compound  symmetry  system  functional  remark  average volume per atom [Å³/atom]  lab value
monoclinic intermetallic Ir2Ni  #12  -  r2SCAN  -  13.3  -
tetragonal silver aluminum telluride  #122  at a pressure of 1.5 GPa  LDA  -  28.4  AgAlTe2 (I-42d) at ambient pressure: volume = 29.31 Å³/atom (diffraction)
W3Se3S2Te  Cm  -  LDA  -  19.4  -
hexagonal LaNbB4 (lanthanum niobium boride)  #191  -  HSE06  -  11.1  -
orthorhombic CH4N2Se  #26  -  PET-MAD-S 1.6+D3(BJ) (machine-learned potential)  -  11.5  -
monoclinic H2ZnF4  #12  -  rev-vdW-DF2  -  9.4  -
rhombohedral Mg2LaBiO6 (magnesium lanthanum bismuth oxide)  #146  -  HSEsol  -  12.3  -
rhombohedral GdTlS2 (gadolinium thallium sulfide)  #166  -  MACE-MPA-0 (machine-learned potential)  -  27.0  -
tetragonal intermetallic Sc2Pd2Pb  #127  biaxial ε_∥ = -1.5%, (110) plane  r2SCAN  -  19.2  -
orthorhombic Hf3Co2Pt2Si5 (hafnium cobalt platinum silicide)  #25  -  PBEsol  -  16.3  -
C5H5Br2N  Pca21  at 1.5 GPa  HSE06+D3(BJ)  -  11.9  C5H5Br2N (Pca21) at ambient pressure: volume = 13.58 Å³/atom (297 K, diffraction)
hexagonal manganese selenide  #194  -  SOGGA  not the ground state  16.9  MnSe (P63mc): volume = 24.70 Å³/atom (diffraction)
RbK2Cu3Sb2  R-3m  -  PET-MAD-S 1.6 (machine-learned potential)  -  28.9  -
orthorhombic ScAgSnS4 (scandium silver tin sulfide)  #74  -  PBEsol  -  21.6  -
triclinic Ga2TeSe2  #1  -  HSE06  -  27.8  Ga2TeSe2 (I41md): volume = 28.26 Å³/atom (diffraction)
PbMg2Cl6  P-31m  -  PBEsol  -  24.6  -
tetragonal BaCdBiH (barium cadmium bismuth hydride)  #129  -  B3PW91  -  26.8  -
Rb2MgMnF6  P4/mmm  -  MACE-MPA-0 (machine-learned potential)  not the ground state  15.3  -
monoclinic C6F4Cl2  #14  -  r²SCAN+D3(BJ)  -  15.1  -
tetragonal Mn5P3 (manganese phosphide)  #140  -  PBEsol  -  10.9  -
SnPt3S8  C2/m  -  optB88-vdW  -  20.2  -
trigonal Bi2Se (bismuth selenide)  #164  -  rev-vdW-DF2  -  31.8  -
orthorhombic intermetallic Ta2Zn  #69  -  r2SCAN  -  16.8  -
tetragonal dicobalt nitride  #136  -  SCAN  -  9.0  Co2N (Pnnm): volume = 9.52 Å³/atom (diffraction)
trigonal ScNbInC (scandium niobium indium carbide)  #164  -  r2SCAN  -  17.0  -
Ti2InN MAX phase  -  biaxial ε_∥ = -1.5%, (0001) plane  PET-OMAD-S (machine-learned potential)  -  13.7  -
tetragonal AgGa2PSe2  #119  biaxial ε_∥ = +0.5%, (001) plane  r2SCAN  -  23.4  -
hexagonal titanium monosulfide  #187  -  HSE06  -  14.4  TiS (R-3m): volume = 14.86 Å³/atom (diffraction)
trigonal Sr3NiAs2O9  #164  -  PBEsol  -  11.3  -
tetragonal CaWMnP2 (calcium tungsten manganese phosphide)  #119  +2% axial strain in the [100] direction  PET-OMat-S (machine-learned potential)  -  17.6  -
orthorhombic TaNiB (tantalum nickel boride)  #63  at a pressure of 8 GPa  HSE06  -  10.6  -
hexagonal Nb4ZnAlC2 (niobium zinc aluminum carbide)  #187  -  r2SCAN  -  14.6  -